Calculated properties

| formula | symmetry | system | method | remark | result | expt. |
|---|---|---|---|---|---|---|
| MnFeGa2F10 | C2/m | - | SevenNet-l3i5 (machine-learned potential) | - | mean atomic volume 13.5 Å³ per atom | - |
| zinc-blende GaAs | F-43m | (110) surface, 18.3 Å film | PBE+D3(BJ) | - | IP 4.88 eV | ionisation energy 5.47 eV (single crystal, (110) face, cleaved surface, photoelectric yield spectra) |
| SeTe5Zn6 | C2 | (100) slab, 6.4 Å film | DFT-PBEsol | - | surface energy γ 0.36 J m⁻² | - |
| TaN | - | (10-10) film, about 8 Å thick, with Nb for the outermost Ta | DFT-PBEsol | - | mean NN distance 2.075 Å; distance between the outermost atomic planes 5.610 Å; nearest-neighbor distance between a substituted site and the rest of the film 2.059 Å | - |
| HfWO4 | Pmmm | (010) surface, 17.1 Å film | DFT-PBE | - | work function φ 3.30 eV | - |
| B33 NiZr | - | (001) slab, 10.1 Å film | EAM (force field) | - | surface energy γ 2.03 J m⁻² | - |
| NaBi | P4/mmm | (110) surface, 12.0 Å film | DFT-PBEsol | - | work function φ 3.58 eV | - |
| Ta2NbN3 | P-62c | (10-10) surface, 9.1 Å film | DFT (LDA) | - | D(E) averaged from about 0.2 eV below to about 0.2 eV above E_F 0.492 states/eV per atom | - |
| tetragonal Si2W | - | neutral interstitial H atom (H_i), 27-atom cell, W-rich | SevenNet-0 (machine-learned potential) | - | ΔE_f 1.25 eV | - |
| NiSi2Zr | Pmn21 | - | DFT-PBEsol | - | a-axis lattice constant 3.846 Å; b lattice parameter 5.642 Å; cell length c 5.184 Å; density 6.085 g/cm³; mean NN distance 2.442 Å; shortest interatomic distance 2.343 Å | - |
| SnGe3O8 | Pmmm | - | DFT-PBE | - | mean atomic volume 10.6 Å³ per atom | - |
| ordered Hf0.5Ti0.5S2 | P2/m | free-standing 2D crystal, 1 layer | PBE+D3(BJ) | - | IP 6.01 eV | - |
| Ga3Al3P4Sb2 | Pmm2 | Te substituting for Sb (next to 4 Ga), 1 in 4 | AM05 | - | calculated widest band gap in the vicinity of the Fermi level 0.662 eV; calculated E_gap (HOMO-LUMO) 0.000 eV | - |
| ordered Sn0.25Si0.75C | P-43m | N incorporated on the C sublattice (NC), 1 in 16 | DFT-PBE | doubtful | total spin moment per cell 0.099 μB; highest spin moment of any atom 0.003 μB | - |
| YNi2Si2 | I4/mmm | Al substituting for Ni, 1 in 10 | AM05 | doubtful: it includes the strain energy of another functional's geometry | substitution energy 0.67 eV | - |
| ordered Ga0.5Al0.5P | P3m1 | - | DFT-PBE | - | a-axis lattice constant 3.884 Å; cell length c 6.388 Å | - |
| LaNi2Si | R-3m | (11-20) slab, 8.0 Å film | DFT-PBEsol | - | D(E) averaged from about 0.2 eV below to about 0.2 eV above E_F 0.805 states/eV per atom | - |
| Ge3C | P-3m1 | Sb substituting for Ge (next to 4 Ge), 1 in 24 | r2SCAN+D3(BJ) | doubtful: it includes the strain energy of another functional's geometry | substitution energy 1.63 eV | - |
| Sc3GaBAl3N8 | Pm | - | DFT-PBEsol | - | ΔE_f -1.25 eV/atom | - |
| NiPd | R-3m | Co incorporated on the Ni sublattice (CoNi), 12.5% Co | DFT-PBEsol | - | D(E) averaged from about 0.4 eV below to about 0.4 eV above E_F 1.426 states/eV per atom; spin polarisation in the vicinity of the Fermi level -62.39 %; total spin moment per cell 9.342 μB; highest spin moment of any atom 1.984 μB | - |
| C6Si5Sn | P31m | - | SevenNet-l3i5 (machine-learned potential) | - | frequency of the lowest Γ-point optical mode (negative values denote imaginary frequencies) 175.7 cm⁻¹ | - |
| ordered Cd0.75Zn0.25O | C2/m | (010) slab, 4.9 Å film | PBE+D3(BJ) | - | electron affinity 4.86 eV | - |
| Ba2BiTaO6 | C2/m | (010) surface, 9.1 Å film | DFT-PBE | - | surface energy γ 0.79 J m⁻² | - |
| Al3Pt2 | P-3m1 | In incorporated on the Al sublattice (InAl) (11-fold site), 1 in 18 | PW91 | - | D(E) averaged from about 0.4 eV below to about 0.4 eV above E_F 0.193 states/eV per atom | - |
| CoNiSi4 | Pmmn | neutral Si-on-Co antisite defect (SiCo), 24-atom cell | DFT-PBEsol | - | D(E) averaged from about 0.4 eV below to about 0.4 eV above E_F 0.310 states/eV per atom | - |
| Fe | Fm-3m | (111) surface, 5.9 Å film | DFT-PBEsol | doubtful | mean NN distance 2.353 Å; height difference between the highest and lowest nuclei in the film 3.799 Å; shortest interatomic distance 2.353 Å | - |
| HgTe | F-43m | - | PBE+D3 | - | mean atomic volume 35.8 Å³ per atom | volume 34.01 Å³/atom (diffraction) |
| ordered Ga0.6Al0.4As | R3m | (11-20) slab, 8.0 Å film | DFT-PBEsol | - | surface energy γ 0.73 J m⁻² | - |
| AsMn2Na2Sb | P4mm | Sn incorporated on the Sb sublattice (SnSb), 1 in 4 | DFT (LDA) | not the ground state; doubtful: it includes the strain energy of another functional's geometry | substitution energy 0.64 eV | - |
| Cu4Ga3InO8 | C2/m | neutral Ga vacancy (VGa) (site 1 of 2), 32-atom cell | DFT (LDA) | - | calculated widest band gap in the vicinity of the Fermi level 0.773 eV; calculated E_gap (HOMO-LUMO) 0.000 eV | - |
| AlN6Sc3Y2 | C2/m | neutral native N interstitial (N_i), 36-atom cell | PBE0 | doubtful: the step to a band edge, which was taken from another method's bands, may not hold here | calculated E_gap (HOMO-LUMO) 0.000 eV | - |
| AsGe2V | R3m | - | rev-vdW-DF2 | - | mean atomic volume 18.7 Å³ per atom | - |